Computed values

r2SCAN meta-GGA gives KCuMoS4 (P4/nbm) a V/N of 26.1 A^3/atom.
r²SCAN+rVV10 predicts that orthorhombic K₂PdBr₃F (Amm2) has a V/N of 27.0 A^3/atom.
r²SCAN+U gives MnV2O5 (Cmcm) a V/N of 11.4 A^3/atom.
HSE06 hybrid DFT predicts that monoclinic MnF₃ (C2/m) has a V/N of 13.9 A^3/atom. Experiment gives MnF3 (C2/c) a volume of 12.55 Å³/atom (diffraction).
GGA-PBE predicts that LiMgCuSi (F-43m) has a V/N of 14.0 A^3/atom.
GGA-PBE predicts that orthorhombic TaCoP (Pnma) has a V/N of 12.7 A^3/atom.
GGA-PBE predicts that cubic YAlF₆ (Fm3̄m) (no spin) has a V/N of 16.1 A^3/atom.
GGA-PBE predicts that trigonal CsSrVO₄ (P3) has a V/N of 19.4 A^3/atom.
r²SCAN+U gives tetragonal V₂O(PO₄)₂F₂ (I4mm) a V/N of 14.2 A^3/atom.
r2SCAN meta-GGA gives hexagonal Hf₂Zr₃RhSb₃ (P6₃/mcm) a V/N of 20.9 A^3/atom.
GGA-PBE predicts that rhombohedral In₂Mo₃O₁₂ (R3) has a V/N of 21.2 A^3/atom.
r²SCAN+U gives monoclinic YCrSbO₆ (C2) a V/N of 12.2 A^3/atom.
GGA-PBE predicts that cubic Th₃Rh₃Bi₄ (I4̄3d) has a V/N of 25.2 A^3/atom.
r²SCAN+rVV10 predicts that monoclinic IrSbP (Pc) has a V/N of 18.5 A^3/atom.
r²SCAN+rVV10 gives zabuyelite (Li2CO3) (C2/c) a V/N of 9.5 A^3/atom. Measurements on it find a volume of 9.88 Å³/atom (diffraction).
r2SCAN meta-GGA predicts that LuIrBe (P4/nmm) has a V/N of 16.2 A^3/atom.